r2SCAN linear response, Monte Carlo gives rock-salt NiO (transition: Néel) a Néel temperature by linear response of 423 K. Measurements on it find a Néel temperature of 525 K (NaCl type).

r2SCAN linear response, Monte Carlo predicts that V3O4 [I41md] (transition: Néel) has a Néel temperature by linear response of 450 K.

r2SCAN linear response, Monte Carlo predicts that Sr2Ag2NiO2Se2 [I4/mmm] has a Néel temperature by linear response of 150 K.

r2SCAN linear response, Monte Carlo gives Tl2TiCl5 [P4/mmm] a Néel temperature by linear response of 10 K.

PBE+U linear response, Monte Carlo gives Fe2O(PO4) [C2/c] (transition: Néel) a Néel temperature by linear response of 306 K. When Fe2O(PO4) (Pnma) is measured, the Néel temperature is 250 K.

r2SCAN linear response, Monte Carlo gives K2Sr2CuO2(CO3)2 [Cmce] a Néel temperature by linear response of 167 K.

r2SCAN linear response, Monte Carlo gives MgNi2WN4 [I4/mmm] a Néel temperature by linear response of 557 K.

r2SCAN linear response, Monte Carlo predicts that NiFeF6 [P4/m] has a Néel temperature by linear response of 568 K.

r2SCAN linear response, Monte Carlo gives PdAs2O6 [P-31m] a Néel temperature by linear response of 130 K. When it is measured, the Néel temperature is 150 K (approximate).

r2SCAN linear response, Monte Carlo gives VRhAs [Pnma] a Néel temperature by linear response of 618 K.

r2SCAN linear response, Monte Carlo gives CsRbPd2F6 [Fm-3m] (transition: Néel) a Néel temperature by linear response of 784 K.

r2SCAN linear response, Monte Carlo gives PdO [Fm-3m] a Néel temperature by linear response of 763 K.